DFT results

Calculations on TiAl2 (space group P2/m) with PBEsol yield a phonon-limited resistivity at 300 K of 21 μΩ cm.
Calculations on SnCaBa2Te4 (space group P2/m) with r2SCAN (remark: without LO-TO splitting) yield a top optical phonon of 168 cm-1.
With r2SCAN+rVV10, we obtain for WMo2STe2Se3 (space group Cm) an energy of formation of -0.6 eV/atom.
With optB88-vdW, we obtain for TlTi2 (space group I4/mmm) a density of states within about 0.2 eV of the Fermi level of 0.898 states/eV per atom and a mean Fermi velocity of 2.667 10⁵ m/s.
Calculations on AgPt7 (space group Fm-3m) (same cell size and shape as Pt7Ni) with r2SCAN yield a theoretical band gap of 0.0 eV.
Calculations on ordered MgS0.25Se0.75 (space group Pm-3m) ([110] axis strained uniaxially by -1.6%) with PBEsol (remark: doubtful: the k-mesh, or the interpolation on it, may be too coarse) yield a mean lattice thermal conductivity at 300 K of 7.588 W/(m K) and a mean lattice thermal conductivity at 300 K with a single isotope of each element of 7.733 W/(m K).
Calculations on Ti7Ge (space group Pm-3) with MACE-MPA-0 (machine-learned potential) (remark: without LO-TO splitting) yield a top optical phonon of 242 cm-1.
Calculations on HfCo2Ag (space group P4/mmm) with BLYP yield a density of states within about 0.2 eV of the Fermi level of 0.860 states/eV per atom, a mean Fermi velocity of 1.896 10⁵ m/s, a spin polarisation near the Fermi level of -87.48 % and a largest spin moment on one atom of 0.533 μB.
Calculations on HfAu2BaSe3S (space group P1) with PBEsol yield a static permittivity of 15.
With r2SCAN, we obtain for Al5IrRh4 (space group P4/mmm) an energy of formation of -1.1 eV/atom.
Calculations on Cd4HgSe5 (space group R3m) with MACE-MPA-0+D3(BJ) (machine-learned potential) yield a shear modulus (Hill average) of 10.79 GPa, a Young's modulus (Hill average) of 29.91 GPa, an elastic constant C11 of 62.97 GPa, an elastic constant C12 of 35.93 GPa, an elastic constant C13 of 31.77 GPa and an elastic constant C33 of 66.86 GPa.
With r2SCAN, we obtain for zinc-blende cadmium(II) sulfide (space group F-43m) a volume of 25 Å³/atom. Experimentally, it has a volume of 24.81 Å³/atom (diffraction).
With PBEsol, we obtain for SnMg4Se2Te3 (space group R3m) an energy of formation of -0.8 eV/atom.
Calculations on CdCs2Cl3I (space group I4mm) with PET-MAD-S 1.6 (machine-learned potential) (remark: without LO-TO splitting) yield a top optical phonon of 216 cm-1.
With LDA, we obtain for W2MoN3 (space group R32) an energy of formation of -0.8 eV/atom.
With HSE06, we obtain for RhSn2 (space group I4/mcm) (-1% biaxial strain in the (001) plane) a lowest optical phonon at the zone centre (negative if imaginary) of 101.3 cm⁻¹.
With LMBJ, we obtain for GaAlIn4P2As4 (space group Cm) (biaxial ε∥ = -1.5%, (001) plane) a theoretical smallest direct gap of 1.075 eV.
Calculations on B4As3P (space group P-43m) with AM05 (remark: doubtful) yield a mean electronic relative permittivity of 9.739 and a long-wavelength refractive index (mean over directions) of 3.121.
With PBEsol, we obtain for aluminum diboride (space group P6/mmm) ([0001] axis strained uniaxially by -0.5%) (remark: without LO-TO splitting) a top optical phonon of 989 cm-1. Experiment gives unstrained AlB2 (hexagonal AlB2-type, P6/mmm) a highest zone-centre phonon of 980 cm⁻¹ (Raman scattering).
Calculations on RhKTe2 (space group P-3m1) with r2SCAN+rVV10 (remark: doubtful: it includes the strain energy of another functional's geometry) yield an energy of formation of -0.7 eV/atom.
With PBEsol+SOC, we obtain for scheelite erbium orthovanadate a largest spin moment on one atom of 2.735 μB and a largest orbital moment on one atom, in size of 3.298 μB.
Calculations on AlZn3Ni4 (space group I4/mmm) (P = 5 GPa) with r2SCAN yield a lattice constant a of 3.756 Å, a lattice constant c of 12.81 Å, a density of 8.415 g/cm³, a mean distance to the nearest neighbour of 2.462 Å, a shortest distance from Al to its first shell of neighbours of 2.458 Å and a longest distance from Al to its first shell of neighbours of 2.656 Å.
With r2SCAN, we obtain for Sc2LiO3H (space group Immm) a lowest optical phonon at the zone centre (negative if imaginary) of -52.19 cm⁻¹.
Calculations on BaPt4Cd (space group F-43m) (+2% biaxial strain in the (001) plane) with PET-MAD-S 1.6 (machine-learned potential) yield a volume of 20 Å³/atom.
Calculations on Cu3AsSe4 (space group P-43m) with HSE06 yield a density of states within about 0.2 eV of the Fermi level of 0.151 states/eV per atom, a shear modulus (Hill average) of 25.71 GPa, a Young's modulus (Hill average) of 68.05 GPa, an elastic constant C11 of 85.57 GPa, an elastic constant C12 of 53.71 GPa and an elastic constant C44 of 35.43 GPa. Experiment gives Cu3AsSe4 (I-42m) a shear modulus of 25.2 GPa (298 K, ultrasound) and a Young's modulus of 70 GPa (298 K).
With r2SCAN, we obtain for AgCd2InS4 (space group I-42m) a hole mass (harmonic mean over directions) of 0.392 m_e.
With r2SCAN, we obtain for GaNiFeMn (space group F-43m) a density of states within about 0.2 eV of the Fermi level of 0.573 states/eV per atom, a mean Fermi velocity of 2.072 10⁵ m/s, a spin polarisation near the Fermi level of 63.61 % and a largest spin moment on one atom of 3.202 μB.
Calculations on Pd2InF8 (space group C2/m) with PET-MAD-S 1.6 (machine-learned potential) yield a bulk modulus of 50 GPa.
With HSE12s, we obtain for ordered Nb2Te0.25S0.75 (space group I4mm) a theoretical band gap of 0.0 eV.
Calculations on alpha-diplatinum silicide (biaxial ε∥ = +2.4%, (100) plane) with PBEsol (remark: without LO-TO splitting) yield a top optical phonon of 330 cm-1.
With HSEsol, we obtain for ordered Hf5Zn0.5Cd0.5 (space group I4/mmm) a theoretical band gap of 0.0 eV.
Calculations on V5Ge (space group Cmmm) (at 15 GPa) with PBEsol yield a lowest optical phonon at the zone centre (negative if imaginary) of 136.8 cm⁻¹.